compound	space group	system	expt.	functional	remark	result
Ba1 F1 Li1 Te1	P4/nmm	-	-	DFT (PBEsol)	-	calculated band gap 2.55 eV
Bi2 Ge1 Te4	R3m	-3% biaxial strain in the (0001) plane	unstrained Bi2 Ge1 Te4 (R-3m): band gap = 0.2 eV (0 K)	optB88-vdW	-	calculated smallest direct gap 0.487 eV
Al3 As4 In4 P3	R3m	-	-	DFT (PBEsol)	-	mean electron effective mass 0.06 m_e
graphite (carbon)	P63/mmc	-1% biaxial strain in the (0001) plane	unstrained C (P63/mmc): volume = 8.82 Å³/atom (diffraction)	DFT-LDA	-	volume 8.5 Å³/atom
Hf3ZrO8	I-42m	+2.4% biaxial strain in the (100) plane	-	PET-OMAD-S (machine-learned potential)	-	volume 11.3 Å³/atom
C2 Ge1 O6	C222	-	-	DFT (PBEsol)	-	mean electron effective mass 0.76 m_e
Cu2 O6 Sn1 Ti1	R3	-	-	mBJ	-	largest spin moment on one atom 0.809 μB
Ni2 Si2 Y1	I4/mmm	on the lattice of YPd2Si2	-	PET-MAD-S 1.6 (machine-learned potential)	without LO-TO splitting	highest zone-center phonon frequency 301 cm-1